First-principles data

We ran HSEsol on cubic Cs2HgThI6 [Fm-3m] and found that its magnetization M is 0.00 μB per atom.
When tetragonal NaBeAs [P4/nmm] is calculated with r2SCAN meta-GGA, the magnetization M is 0.00 μB per atom.
Experiment gives BP (F-43m) a volume of 11.68 Å³/atom (diffraction). When hexagonal BP [P6_3/mmc] is calculated with r2SCAN meta-GGA, the V/N is 18.8 Å3/atom.
When orthorhombic IrSe2Br [Pca2_1] is calculated with HSE06 hybrid DFT, the calculated band gap is 1.92 eV.
In the lab, P3N5 (Imm2) shows a volume of 9.25 Å³/atom (diffraction). When orthorhombic P3N5 [Pbam] is calculated with r2SCAN meta-GGA, the V/N is 9.1 Å3/atom.
When orthorhombic Tl2PbCdTe4 [I222] is calculated with HSE06 hybrid DFT, the calculated minimum direct energy gap is 0.49 eV.
We ran HSE06 hybrid DFT on cubic Ag2PdCl6 [Fm-3m] and found that its calculated minimum direct energy gap is 1.78 eV.
When Li3Cr2O5 [P1] is calculated with r²SCAN+U, the density is 4.05 g/cc and the energy above the lowest-energy combination of other phases is 28 meV/atom.
We ran the filling of voids (r²SCAN+U), in part estimated by learned potentials on spinel MnO2 (element: Na) and found that its energy above the convex hull of competing phases when fully loaded with sodium is 47 meV/atom.
When orthorhombic GdWNiB6 [Imm2] is calculated with r2SCAN meta-GGA, the ΔHf is -0.43 eV atom⁻¹.
We ran DFT (PBE) on cubic LaCu3Mn4O12 [Im-3] and found that its ΔHf is -1.58 eV atom⁻¹.
We ran PBEsol+DMFT at 600 K, paramagnetic on monoclinic Li2RhO3 [C2/m] (double counting: following, kelvin: 600) and found that its Eg (DMFT, paramagnetic) is 0.0 eV, its DMFT mass enhancement is 1.8, its electronic specific heat coefficient γ per formula unit from dynamical mean-field theory is 30.2 mJ/(mol K²), its maximum persistent local magnetic moment along one axis in the paramagnetic state (DMFT) is 0.6 μ_B and its largest unscreened (instantaneous) local moment along one axis within DMFT is 1.40 μ_B.
When cubic Mn7O8 [Fm-3m] is calculated with r²SCAN+rVV10, the V/N is 11.0 Å3/atom.
Experiment gives WSe2 (P63/mmc) a volume of 20.15 Å³/atom (diffraction). When trigonal WSe2 [P31m] is calculated with DFT (PBE), the V/N is 25.1 Å3/atom.
We ran r2SCAN meta-GGA on tetragonal BaZn2Si2 [I4/mmm] and found that its density is 5.27 g/cc, its energy above the lowest-energy combination of other phases is -15 meV/atom, its cohesive energy of the solid is 3.22 eV atom⁻¹ and its density of states at the Fermi level is 0.16 per eV per atom.
We ran HSE06 hybrid DFT on CsKS3 [Cmc21] and found that its calculated band gap is 2.51 eV.
When tetragonal PbSn4Te5 [I4/mmm] is calculated with r²SCAN+rVV10, the V/N is 32.2 Å3/atom.
In experiments on NaAlMo2O8 (C2/c), the volume is 14.07 Å³/atom (diffraction). We ran r2SCAN meta-GGA on trigonal NaAlMo2O8 [P-3m1] and found that its V/N is 13.9 Å3/atom.
When orthorhombic CsK2H3 [Immm] is calculated with r²SCAN+rVV10, the magnetization M is 0.00 μB per atom.
When triclinic Li2FeTeO6 [P1] is calculated with r²SCAN+U, the magnetization M is 0.20 μB per atom.
As measured, VCr2C2 (Cmcm) has a volume of 9.27 Å³/atom (diffraction). We ran DFT (PBEsol) on orthorhombic VCr2C2 [Cmcm] (compare: mixture) and found that its PBEsol equilibrium volume is 8.95 Å3/atom, its E_form at the PBEsol level is -0.278 eV atom⁻¹ and its highest PBEsol on-site magnetic moment is 0.00 μ_B.
We ran DFT (PBE) on tetragonal UIrGa5 [P4/mmm] and found that its calculated band gap is 0.00 eV.
When tetragonal Sc2Au2In [P4_2/mnm] is calculated with r2SCAN meta-GGA, the magnetization M is 0.00 μB per atom.
When rhombohedral Li3SbS3 [R3c] is calculated with r2SCAN meta-GGA, the bulk elastic modulus is 31 GPa.
When orthorhombic Mn2SeS [Pmmn] is calculated with r²SCAN+rVV10, the density is 5.07 g/cc, the energy above the lowest-energy combination of other phases is 6 meV/atom and the cohesive energy of the solid is 4.19 eV atom⁻¹.
We ran r2SCAN meta-GGA on Ba2TaMoO6 [P4/mmm] and found that its magnetic energy difference ΔE = E_other − EFM (lowest-energy other order) is -357 meV per magnetic atom.
We ran r2SCAN meta-GGA on cubic ZrOsIrGa [F-43m] and found that its magnetization M is 0.00 μB per atom.
When rhombohedral Ba2TiPoO6 [R3] is calculated with HSE06 hybrid DFT, the calculated minimum direct energy gap is 3.06 eV, the density is 6.90 g/cc and the energy above the lowest-energy combination of other phases is 48 meV/atom.
When tetragonal Tl2MnF6 [P4_2/mmc] is calculated with r²SCAN+U, the maximum on-site magnetic moment is 4.18 μ_B, the Js is 0.00 T and the magnetic energy difference ΔE = E_other − EFM (lowest-energy other order) is -30.8 meV per magnetic atom.
When monoclinic PCl4 [P2_1] is calculated with r²SCAN+D4, the magnetization M is 0.00 μB per atom.
When VPSO7 [P21] is calculated with r²SCAN+rVV10, the density is 2.93 g/cc and the cohesive energy of the solid is 5.22 eV atom⁻¹.
We ran r2SCAN meta-GGA on orthorhombic MgCuAl [Cmcm] and found that its density is 4.09 g/cc, its energy above the lowest-energy combination of other phases is -8 meV/atom, its cohesive energy of the solid is 3.28 eV atom⁻¹ and its density of states at the Fermi level is 0.19 per eV per atom.